First-principles data

Crystal	Space group	Case	Method	Remark	Result	lab value
S2 Se2 Sn1 Ti1	-	2D form, strained +3% along both in-plane axes	DFT-PBE	-	work function 6.08 eV	-
Li7NbO6	R3	-	DFT-PBEsol	-	volume 9.2 Å³/atom	-
Al4P2AsSb	Pmm2	-	PBE+D3	-	volume 23.3 Å³/atom	-
normal spinel magnesium gallate	-	-	DFT-PBE	-	volume 10.9 Å³/atom	-
CaZnFe4O8	R3m	-	PET-OMat-S (machine-learned potential)	-	volume 11.8 Å³/atom	-
cobalt gold germanide CoAuGe$_{2}$	Pmn2$_{1}$	under uniaxial strain of -3% in the [100] direction	PET-OMat-S (machine-learned potential)	-	energy relative to the unstrained cell 1.860 meV/atom; uniaxial stress, positive in tension -1.190 GPa	-
copper	Fm$\bar{3}$m	under uniaxial strain of +3% in the [111] direction	GFN1-xTB (tight binding)	-	volume 14.1 Å³/atom	unstrained Cu (Fm-3m): volume 11.58 Å³/atom (diffraction)
ordered LiTa$_{0.5}$Nb$_{0.5}$O$_{3}$	R$\bar{3}$	-	DFT (LDA)	doubtful: it includes the strain energy of another functional's geometry	formation energy -2.98 eV/atom	-
platinum nickel silicide PtNiSi	F$\bar{4}$3m	-	DFT (LDA)	-	density of states within about 0.2 eV of the Fermi level 0.572 states/eV per atom; mean Fermi velocity 6.999 10⁵ m/s	-
Cu-Co compound CuCo$_{6}$	Cmcm	-	DFT-PBE	-	density of states within about 0.4 eV of the Fermi level 1.031 states/eV per atom; spin polarisation near the Fermi level -68.17 %; largest spin moment on one atom 1.740 μB	-
platinum disulfide	P$\bar{3}$m1	+0.8% (0001) biaxial strain	GFN1-xTB (tight binding)	-	lowest optical phonon at the zone centre (negative if imaginary) -216.9 cm⁻¹	-
tantalum niobium silicide Ta$_{2}$NbSi$_{6}$	C222	-	DFT-PBEsol	-	longest distance from Ta to its first shell of neighbours 2.814 Å	-
nickel palladium germanide NiPd$_{3}$Ge$_{4}$	Pm	+2.4% equibiaxial strain in (001), other strain components zero	DFT-PBEsol	-	mean distance to the nearest neighbour 2.464 Å; shortest distance from Pd to its first shell of neighbours 2.445 Å; longest distance from Pd to its first shell of neighbours 2.998 Å	-
cubic barium zirconate	Pm$\bar{3}$m	-1.5% (001) biaxial strain	DFT-PBEsol	-	energy relative to the unstrained cell 8.007 meV/atom; mean in-plane stress, positive in tension -5.855 GPa	-
Pt-Al compound PtAl	P$\bar{6}$m2	-	revPBE	-	density of states within about 0.2 eV of the Fermi level 0.272 states/eV per atom; mean Fermi velocity 9.112 10⁵ m/s	-
S1 Se1 Sn1	-	2D form, strained +6% along both in-plane axes	PBEsol+SOC	-	hole mass (harmonic mean over directions) 1.929 m_e	-
Ge3Si	P3m1	-	DFT (LDA)	-	formation energy 0.02 eV/atom	-
TiVSi4	Amm2	-	PET-OMat-S (machine-learned potential)	-	shear modulus (Hill average) 84.26 GPa; Young's modulus (Hill average) 211.1 GPa; Poisson's ratio (Hill average) 0.253; longitudinal speed of sound in a polycrystal 7.734 km/s; transverse speed of sound in a polycrystal 4.450 km/s; elastic Debye temperature 614.4 K	-
ordered AlP$_{0.25}$As$_{0.25}$Sb$_{0.5}$	Pm	-	DFT-PBE	-	calculated band gap 0.71 eV	-
ordered Ba$_{0.5}$Ca$_{0.5}$H$_{2}$	Pmn2$_{1}$	using the SrCaH$_{4}$ cell parameters	DFT-PBEsol	-	mean distance to the nearest neighbour 2.300 Å; mean distance from the Ba site to its 9 nearest neighbours 2.567 Å	-
ordered Ga$_{0.5}$Al$_{0.5}$N	P3m1	-	AM05	-	calculated band gap 2.80 eV	-
As3 B5 Ga1 N3	P3m1	pressurized to 4.5 GPa	rev-vdW-DF2	-	density of states within about 0.4 eV of the Fermi level 0.121 states/eV per atom	-
PtCoO$_{2}$ delafossite	-	-	PET-MAD-S 1.6 (machine-learned potential)	-	volume 10.2 Å³/atom	-
ordered Mg$_{0.2}$Zn$_{0.8}$O	Cm	-2.4% (100) biaxial strain	DFT-PBE	doubtful: the differences between the cells may be largely numerical noise or rounding	electron effective mass 0.19 m_e	-
rock-salt silver chloride	-	+2.4% equibiaxial strain in (111), other strain components zero	DFT-r2SCAN	doubtful	hole mass (harmonic mean over directions) 0.749 m_e	-
Al4 In2 N5 Sb1	P3m1	-	SCAN	-	calculated band gap 0.00 eV	-
ordered HgS$_{0.8}$Se$_{0.2}$	Cm	-	Stillinger-Weber (force field)	-	shear modulus (Hill average) 22.99 GPa; Young's modulus (Hill average) 61.66 GPa; Poisson's ratio (Hill average) 0.341; longitudinal speed of sound in a polycrystal 3.492 km/s; transverse speed of sound in a polycrystal 1.714 km/s; elastic Debye temperature 194.2 K	-
1T-HfSe2	P-3m1	-	rev-vdW-DF2	-	hole mass (harmonic mean over directions) 0.240 m_e	-
ordered Mg$_{0.5}$Zn$_{0.5}$SnO$_{3}$	R3	+1% (0001) biaxial strain	DFT-PBEsol	-	strain normal to the (0001) plane -0.818 %	-
TiCr2Ge6	C222	-4.5% biaxial strain in the (001) plane	DFT-r2SCAN	doubtful	density of states within about 0.2 eV of the Fermi level 0.395 states/eV per atom; spin polarisation near the Fermi level 18.03 %; energy relative to the unstrained cell 50.41 meV/atom; mean in-plane stress, positive in tension -13.58 GPa	-
Tl-Al compound TlAl	Cmmm	-	DFT-PBEsol	-	volume 23.2 Å³/atom	-
Li-Ba-Bi compound LiBaBi	P$\bar{6}$m2	-	DFT-PBEsol	-	bulk modulus 29 GPa	-